Calculated properties

We ran r2SCAN+SOC on TlHfS2F (P2_1/m) (remark: doubtful) and found that its hole mass (harmonic mean over directions) is 0.667 m_e.
We ran DFT-PBEsol on the HfCo4As2(100) surface (P4_2/mnm) (film thickness 7.0 Å) and found that its surface energy is 2.18 J/m2.
When Al substituting for Si in SiTe (R-3m) (1 in 14) is calculated with DFT-r2SCAN (remark: doubtful: it includes the strain energy of another functional's geometry), the substitution energy is -0.82 eV.
We ran mBEEF on Pt5Ni4 (C2/m) (remark: doubtful: it includes the strain energy of another functional's geometry) and found that its formation energy is -0.14 eV/atom.
We ran PBEsol+SOC on the MnPt2Ni9(0001) surface (P-3m1) (film thickness 6.2 Å) and found that its work function is 5.24 eV.
When a two-dimensional crystal of BSe (Fmm2) (3-layer slab) is calculated with r2SCAN+D3(BJ), the cleavage energy is 0.29 J/m2.
We ran DFT-HSE06 on the KAsF6(001) surface (C2/m) (film thickness 16.8 Å) and found that its calculated band gap is 8.36 eV.
We ran DFT-r2SCAN on a (110) surface slab of CoPt5 (parent-cubic {100} orientation, thickness of about 8 Å, with replacement of the outermost cobalt by iron) and found that its work function is 5.43 eV.
We ran SG4 on the neutral point defect Ti_Si (next to 4 Mo, 2 Si and 4 Ti) in Ti2Mo4Si5 (C2/c) (44-atom supercell) and found that its density of states within about 0.4 eV of the Fermi level is 0.641 states/eV per atom.
We ran DFT-HSE06 on the ordered AgCl0.5Br0.5(010) surface (Fmm2) (film thickness 11.8 Å) and found that its electron affinity is 3.87 eV.
When a two-dimensional crystal of 4Hb-TaS2 (1L) is calculated with r2SCAN+D3(BJ), the density of states within about 0.2 eV of the Fermi level is 0.511 states/eV per atom.
We ran DFT-HSE06 on the (001) surface of BaTiO3 (C2/c) (11.9 Å film) and found that its surface energy is 0.58 J/m2.
We ran DFT-r2SCAN on the point defect Ga_In in Sr2Cu3InGe4 (P-4m2) (1/4 substitution) and found that its lattice constant a is 4.265 Å, its lattice constant c is 10.73 Å, its mean distance from the doped site to its 8 nearest neighbours is 2.787 Å and its change in volume per atom is -1.112 %.
We ran v2-sregTM on Sc4AsS4 (I4/m) and found that its density of states within about 0.4 eV of the Fermi level is 0.305 states/eV per atom.
We ran DFT-PBEsol on Pb3O4 (Pbam) and found that its volume is 16.5 Å³/atom. In experiments on Pb3O4 (P42/mbc), the volume is 18.20 Å³/atom (293 K, diffraction).
We ran DFT-r2SCAN on the BaH4O2Br2(001) surface (C2/c) (film thickness 3.8 Å) and found that its surface energy is 0.23 J/m2.
When the point defect In_Ag in chalcopyrite AgAlS2 (1/8 substitution) is calculated with DFT-r2SCAN, the lattice constant a is 5.852 Å, the lattice constant c is 10.20 Å, the mean distance from the doped site to its 4 nearest neighbours is 2.859 Å and the change in volume per atom is 2.775 %.
We ran DFT (LDA) on Sb substituting for Sn (6-fold site) in YV6Sn6 (P6/mmm) (1 in 18) and found that its density of states within about 0.4 eV of the Fermi level is 0.689 states/eV per atom.
When the neutral point defect v_V (site 2 of 3) in TiV3C2P2 (P3m1) (32-atom supercell) is calculated with PBEsol+DMFT, the largest lasting moment of a d shell in the paramagnet is 0.186 μB and the largest instantaneous moment of a d shell is 1.771 μB.
When Ti2IrO5 (C2/m) is calculated with MACE-MPA-0 (machine-learned potential), the formation energy is -2.24 eV/atom.
We ran PET-OMAD-S (machine-learned potential) on Pd5Au2Zn2 (C2/m) (remark: without LO-TO splitting) and found that its highest zone-center phonon is 210 cm-1.
When the neutral point defect V_Ge (site 1 of 2) in GeNO2 (Pm) (32-atom supercell) is calculated with rVV10, the mean outward shift of the defect site's first shell of neighbours is -0.337 Å and the largest shift of a host atom is 0.454 Å.
We ran r2SCAN+SOC on CrB-type NiB and found that its density of states within about 0.4 eV of the Fermi level is 0.289 states/eV per atom.
When quadruple perovskite CaCu3Mn4O12 (Im-3) is calculated with DFT-r2SCAN (remark: doubtful: the cells may be in different spin or electronic states, so their differences needn't come from the stated change), the largest spin moment on one atom is 2.710 μB.
When the Nb3As2P(010) surface (Imm2) (film thickness 15.2 Å) is calculated with GAM, the density of states within about 0.2 eV of the Fermi level is 0.466 states/eV per atom.
When the neutral point defect Al_i in CsH4AlO2F4 (C2/c) (24-atom supercell) is calculated with r2SCAN+D3(BJ)-ATM (remark: doubtful: differences from other cells or methods may come from unequal k-meshes, smearings or other settings), the largest spin moment on one atom is 0.071 μB.
When the In3P2As(100) surface (Pmn2_1) (film thickness 8.4 Å) is calculated with DFT-HSE06, the ionization potential is 5.55 eV.
We ran DFT-r2SCAN on the V9Mo(110) surface (C2/m) (film thickness 8.0 Å) and found that its calculated band gap is 0.00 eV.
When the (100) surface of KInTe2 (I4/mcm) (17.1 Å film) is calculated with r2SCAN+SOC, the surface energy is 0.19 J/m2.
We ran DFT-HSE06 on a (100) surface slab of KMnF3 (about 9 Å thick, with bromine in place of the outermost fluorine) and found that its ionization potential is 7.17 eV.
When HfNi2Si2 (I4/mmm) is calculated with DFT-r2SCAN, the density of states within about 0.2 eV of the Fermi level is 0.486 states/eV per atom.
When the point defect Ag_Ir in TiIrAl5 (P4/mmm) (1/4 substitution) is calculated with DFT-r2SCAN, the lattice constant a is 4.162 Å, the lattice constant c is 6.589 Å, the mean distance from the doped site to its 8 nearest neighbours is 2.568 Å and the change in volume per atom is 0.997 %.